Calculated properties

Q: What does PBEsol give for kesterite CZGeS (under biaxial strain of +1% in the (100) plane) (remark: without LO-TO splitting)?
A: The top zone-centre optical mode is 359 1/cm.

Q: What does r2SCAN give for the vanadium tungsten antimonide VWSb$_{4}$ [#8] (remark: without LO-TO splitting)?
A: The top zone-centre optical mode is 271 1/cm.

Task: estimate the HSE06 result for the Zr-Pd compound ZrPd$_{5}$ [#65] (remark: without LO-TO splitting).
Answer: top zone-centre optical mode 201 1/cm

Task: estimate the HSE06 result for Ru3Al5 [P-6m2] (remark: without LO-TO splitting).
Answer: top zone-centre optical mode 417 1/cm

Q: What does PET-OMAD-S (machine-learned potential) give for Zn2SnSiAs4 [I-42m] (-1.6% biaxial strain in the (001) plane) (remark: without LO-TO splitting)?
A: The top zone-centre optical mode is 407 1/cm.

When unstrained ZnGeAs2 (I-42d) is measured, the highest zone-centre phonon is 276 cm⁻¹ (room-temperature micro-Raman).
Task: estimate the PET-OMat-S (machine-learned potential) result for chalcopyrite zinc germanium diarsenide (under biaxial strain of +3.6% in the (110) plane) (remark: without LO-TO splitting).
Answer: top zone-centre optical mode 248 1/cm

Task: estimate the PET-OMat-S+D3(BJ) (machine-learned potential) result for Sb$_{2}$Se$_{2}$Te [#166] (-3% strain along the [11$\bar{2}$0] axis, no transverse cell relaxation) (remark: without LO-TO splitting).
Answer: top zone-centre optical mode 182 1/cm

Task: estimate the r2SCAN result for the Al-Zn compound AlZn$_{3}$ [#166] (remark: doubtful: the cells may differ in a second way, such as a distortion that only some of them made, so their differences needn't come from the stated change; without LO-TO splitting).
Answer: top zone-centre optical mode 263 1/cm

Q: What does PBEsol give for the Hf-Nb-Mo compound HfNb$_{2}$Mo [#123] (under +3% shear between [001] and [100]) (remark: without LO-TO splitting)?
A: The top zone-centre optical mode is 231 1/cm.

Task: estimate the vdW-DF2 result for ordered Sr$_{0.25}$Ca$_{0.75}$S [#123] (+1.5% strain along the [110] axis, no transverse cell relaxation) (remark: without LO-TO splitting).
Answer: top zone-centre optical mode 278 1/cm

Task: estimate the r2SCAN result for Ga$_{5}$InB$_{2}$Sb$_{8}$ [#160] (ε_[11$\bar{2}$0] = -2%, uniaxial) (remark: without LO-TO splitting).
Answer: top zone-centre optical mode 546 1/cm

Task: estimate the HSE06 result for the Rh-Pt-Al compound Rh$_{3}$PtAl$_{4}$ [#47] (under an applied pressure of 1.5 GPa) (remark: without LO-TO splitting).
Answer: top zone-centre optical mode 341 1/cm